First-principles data

With GFN1-xTB (tight binding), we obtain for 2H-WSe<sub>2</sub> (remark: without LO-TO splitting) a highest zone-center phonon frequency of 311 cm-1. As measured, it has a highest zone-centre phonon of 310 cm⁻¹ (resonant Raman scattering).

With HSE06@PBE, we obtain for InAl3N4 in Pm (+1.5% biaxial strain in the (001) plane) a theoretical band gap of 3.10 eV.

With PBEsol+D3(BJ), we obtain for Li<sub>2</sub>AgAl in F-43m (on the lattice of Li2AgSn) a density of states within about 0.2 eV of the Fermi level of 0.333 states/eV per atom and a mean Fermi velocity of 9.785 10⁵ m/s.

With DFT (PBEsol), we obtain for Hf<sub>4</sub>SnGeSi<sub>2</sub>O<sub>16</sub> in P-4m2 (+1.6% uniaxial strain along [001]) a lattice constant a of 6.611 Å, a lattice constant c of 6.340 Å, a density of 7.296 g/cm³, a mean distance to the nearest neighbour of 1.800 Å, a shortest distance from O to its first shell of neighbours of 1.645 Å and a longest distance from O to its first shell of neighbours of 2.414 Å.

Calculations on an isolated sheet of HfSSe with DFT (PBEsol) yield an electron affinity of 5.06 eV.

Calculations on MnP-type PdGe in Pnma (-1.5% uniaxial strain along [001]) with DFT (PBE) yield an energy relative to the unstrained cell of 1.214 meV/atom and a uniaxial stress, positive in tension of -1.288 GPa.

With DFT (PBEsol), we obtain for Al<sub>3</sub>InSb<sub>2</sub>As<sub>2</sub> in Pmm2 a longitudinal speed of sound in a polycrystal of 4.683 km/s, a transverse speed of sound in a polycrystal of 2.591 km/s and an elastic Debye temperature of 285.7 K.

With revPBE, we obtain for VMoO5 in I4mm (remark: doubtful: it includes the strain energy of another functional's geometry) a formation energy of -1.92 eV/atom.

With PBE+D3(BJ), we obtain for beta-GaSe in P6<sub>3</sub>/mmc a lattice constant a of 3.777 Å, a lattice constant c of 15.96 Å, a density of 5.009 g/cm³, a mean distance to the nearest neighbour of 2.467 Å, a shortest distance from Ga to its first shell of neighbours of 2.451 Å and a longest distance from Ga to its first shell of neighbours of 2.482 Å. In experiments on it, a = 3.742, c = 15.919 Å (β, hexagonal) and the density is 5.03 g/cm³ (hexagonal).

Calculations on CoNiSi<sub>4</sub> in R-3m with vdW-DF-cx yield a density of states within about 0.2 eV of the Fermi level of 0.193 states/eV per atom.

Calculations on TaNb<sub>7</sub>N<sub>8</sub> in Pmm2 (+3% uniaxial strain along [010]) with PW91 yield a density of states within about 0.4 eV of the Fermi level of 0.192 states/eV per atom.

With PET-OMat-S (machine-learned potential), we obtain for CuSnTeSe in R3m a lowest optical phonon at the zone centre (negative if imaginary) of 66.97 cm⁻¹.

With DFT (PBE), we obtain for TaSi<sub>3</sub>C<sub>4</sub> in P3m1 a formation energy of -0.13 eV/atom.

Calculations on CaSc2Si2O8 in P-3c1 with PW91 (remark: doubtful: it includes the strain energy of another functional's geometry) yield a formation energy of -3.13 eV/atom.

With HSE06@PBE, we obtain for B<sub>3</sub>NP<sub>2</sub> in Imm2 (+2% biaxial strain in the (100) plane) a theoretical band gap of 1.39 eV.

Calculations on an isolated sheet of MoW<sub>2</sub>Se<sub>6</sub> with PET-OMAD-S (machine-learned potential) yield a lowest optical phonon at the zone centre (negative if imaginary) of 117.6 cm⁻¹.